First-principles data

Zr2Ti2C3(001) (C2/m), 15.8 Å film; MS-B86bl; near-Fermi-level density of states (DOS, window half-width ≈ 0.2 eV) 0.582 states/eV per atom
Mg2CdZnSe4 (Cm); PBEsol; mean atomic volume 25.6 Å3/atom
Mg3Ga2Si3N8 (P-4), neutral Ga vacancy (site 1 of 2), 32-atom cell; HSE06; theoretical largest gap near E_F 1.419 eV; theoretical gap between the highest occupied and lowest unoccupied levels 0.600 eV; net spin magnetisation per cell 3 Bohr magnetons; maximum local spin moment 0.499 Bohr magnetons
Sr2Ag2In(100) (C2/c), 10.3 Å film; r²SCAN; near-Fermi-level density of states (DOS, window half-width ≈ 0.2 eV) 0.575 states/eV per atom
Rh2NiGa3(110) (P4/mmm), 8.5 Å film; HSE12+SOC; electron work function 4.78 eV
TiS2 (P63mc), sheet, 5 layers; r²SCAN (remark: doubtful: the smearing may have much effect on the result); theoretical E_g 0.18 eV; vs observed: TiS2 (P-3m1): band gap 1.0 eV (film, 1 layer, ARPES)
Ag3Ge (P63/mmc); PBEsol; a 5.776 angstrom; c 4.644 angstrom; crystallographic density D_x 9.808 g/cm3; average distance from each atom to its closest neighbor 2.857 angstrom; Ag–neighbour distance averaged over the 12 closest atoms 2.874 angstrom
Hf2NbSb (P4/mmm), Ta substituting for Nb, 1 in 8; r²SCAN; substitutional energy 0.24 eV
Rb2AsSnH (P21/m); PET-OMat-S (machine-learned potential); mean atomic volume 32.9 Å3/atom
Pd9NiSn2 (P4/mmm), Cd substituting for Pd (site 2 of 4), 5.56% Cd; r²SCAN (remark: doubtful); net spin magnetisation per cell 3.764 Bohr magnetons
Hf4TiCN4 (I4/m); HSE06; near-Fermi-level density of states (DOS, window half-width ≈ 0.4 eV) 0.256 states/eV per atom
delta′-niobium(III) nitride (P63/mmc), Se substituting for N, 1 in 18; r²SCAN; substitutional energy 5.67 eV
Na2MnSnSe4 (P-4), neutral Na-site vacancy (site 1 of 2), 32-atom cell; rMS-RPBEl; net spin magnetisation per cell 1 Bohr magnetons; maximum local spin moment 4.381 Bohr magnetons
WAl12 (Im-3); BEEF-vdW (remark: doubtful); near-Fermi-level density of states (DOS, window half-width ≈ 0.4 eV) 0.325 states/eV per atom
Pd8Ga6SnGe (R3); SG4; near-Fermi-level density of states (DOS, window half-width ≈ 0.4 eV) 0.219 states/eV per atom
Ag3PSe4 (Pmn21); SCAN+rVV10; theoretical largest gap near E_F 0.757 eV; theoretical gap between the highest occupied and lowest unoccupied levels 0.757 eV
RuIr3(0001) (P63/mmc), 10.9 Å film; LDA; near-Fermi-level density of states (DOS, window half-width ≈ 0.2 eV) 1.205 states/eV per atom
CaSn2, (10-10) slab, about 12 Å thick, with Pb for the outermost Sn; PBEsol; average distance from each atom to its closest neighbor 2.993 angstrom; distance between the outermost atomic planes 11.16 angstrom; distance from a substituent to the closest unsubstituted atom of the slab 2.913 angstrom
Cs2NbSeCl5(100) (I4mm), 7.3 Å film; HSE12 (remark: doubtful: it includes the strain energy of another functional's geometry); γ_surf 0.07 J/m²
Ag2CdSiS4(100) (I-42m), 11.0 Å film; HSE12; electron affinity (EA) 4.65 eV
BaMgZn2Ga2 (P-3m1); LDA; near-Fermi-level density of states (DOS, window half-width ≈ 0.4 eV) 0.451 states/eV per atom
MgPtNiAl(110) (F-43m), 12.8 Å film; r²SCAN; electron work function 4.45 eV
rocksalt magnesium telluride; PBEsol+SOC; mean atomic volume 25.8 Å3/atom; vs observed: MgTe (P63mc): volume 33.00 Å³/atom (diffraction)
Ti2TaNb3Mn6 (I4mm); GAM (remark: doubtful: it includes the strain energy of another functional's geometry); heat of formation 0.07 eV per atom
platinum sesquisulfide (R-3m), neutral S-site vacancy (site 3 of 3), 40-atom cell, Pt-rich; r²SCAN+rVV10; E_f 1.06 eV
RhPtAl2 (Cmmm); PBEsol; near-Fermi-level density of states (DOS, window half-width ≈ 0.4 eV) 0.318 states/eV per atom
Sc3Rh (Pnma); PBEsol; bulk elastic modulus 78 GPa
In3Al3N4P2 (P1), Se substituting for P (next to 4 Al), 1 in 4; HSE06; theoretical gap between the highest occupied and lowest unoccupied levels 0.000 eV
Pd2Cu7 (P-31m); TM (remark: doubtful: it includes the strain energy of another functional's geometry); heat of formation -0.04 eV per atom
Sr3Au2 (R-3), Ag substituting for Au, 1 in 12; PBEsol; substitutional energy 0.99 eV
La3Pd2Sn4(010) (C2/m), 7.0 Å film; PBEsol; γ_surf 1.10 J/m²
Eu2Mg4SiGe3 (Amm2); BEEF-vdW (remark: doubtful: it includes the strain energy of another functional's geometry); heat of formation -0.41 eV per atom